{"formula": "KSbS2", "sg": "C2/c", "xc": "HSE06@PBE", "calculated lowest direct bandgap [eV]": 2.325, "experimental value": "band gap = 1.67 eV (polycrystal, 300 K, database entry flagged as not calculated)"}